DFT results

When RhRuTa2 (space group P4/mmm, tetragonal) is calculated with HSE, the E_form is -0.50 eV/atom.

We ran r²SCAN on AuBiCa2 (space group Immm, orthorhombic) and found that its atomic volume is 27.2 A^3/atom.

When Ge2W (space group I4/mmm, tetragonal) (+1% [110] uniaxial strain, lateral dimensions fixed) is calculated with optB88-vdW (remark: without LO-TO splitting), the highest optical phonon frequency at Γ is 248 cm-1.

We ran r2SCAN-L on HfZr5C3N3 (space group P3m1) and found that its atomic volume is 12.5 A^3/atom.

When CuAu-ordered CuInS2 (space group P-4m2) (+3% biaxial strain in the (110) plane) is calculated with BEEF-vdW, the atomic volume is 22.7 A^3/atom. Experiment gives unstrained CuInS2 (I-42d) a volume of 21.22 Å³/atom (diffraction).

We ran PBEsol+DMFT on TiRuCoGa (space group F-43m) (at 4 GPa) and found that its largest local d moment surviving at long times in the paramagnet is 0.068 Bohr magnetons, its largest unscreened (instantaneous) d-shell local moment is 1.537 Bohr magnetons and its quasi-particle mass in units of the bare band mass is 1.296.

We ran r²SCAN on TaW3 (space group P4/mmm, tetragonal) and found that its atomic volume is 16.3 A^3/atom.

We ran PET-OMat-S (machine-learned potential) on GeInSn4Te6 (space group C2/m, monoclinic) (remark: doubtful: the cell and its end members may not have kept one structure) and found that its enthalpy of mixing ΔH_mix from the P-3m1 end members InSn2Te3 and GeSn2Te3 is -1.093 meV atom⁻¹.

When KSe8 (space group I-4m2, tetragonal) is calculated with MS-B86bl (remark: doubtful: it relaxed to a cell whose proportions differ from the given one's by over 8%), the E_form is -0.08 eV/atom.

We ran GGA-PBEsol on AgAuTi4Zr6 (space group I4/mmm, tetragonal) and found that its C33 is 139.7 GPa, its C44 is 64.32 GPa, its isotropic Poisson ratio (VRH) is 0.340, its longitudinal acoustic velocity (polycrystalline average) is 4.716 km/s, its transverse acoustic velocity vT in polycrystalline form is 2.321 km/s and its Debye characteristic temperature from elastic data is 288.8 K.

We ran r²SCAN on CsK2Cl3 (space group P-3m1) (on the lattice of CsK2Br3) and found that its lowest optical-branch frequency at the BZ center (negative for an imaginary mode) is 40.65 cm-1.

We ran rigid-ion Morse (force field) on O6Si2Sn (space group Ima2, orthorhombic) and found that its atomic volume is 14.2 A^3/atom.

We ran r²SCAN on CoPt2 (space group Immm, orthorhombic) and found that its electronic density of states near the Fermi level (within about 0.2 eV) is 0.701 states/eV per atom, its mean Fermi velocity ⟨vF⟩ is 4.487 10⁵ m/s, its spin polarization P close to the Fermi level is -33.74 % and its maximum local spin moment is 2.191 Bohr magnetons.

When Al2GeSiTa8 (space group P422, tetragonal) is calculated with HSE, the atomic volume is 16.7 A^3/atom.

When NbO4Sc (space group Cmc21, orthorhombic) (+1.6% isotropic strain within the (001) plane) is calculated with GGA-PBEsol, the atomic volume is 12.9 A^3/atom.

When CrN3Sc2 (space group I4/mmm, tetragonal) is calculated with HSE (remark: not the ground state), the lowest optical-branch frequency at the BZ center (negative for an imaginary mode) is 161.4 cm-1.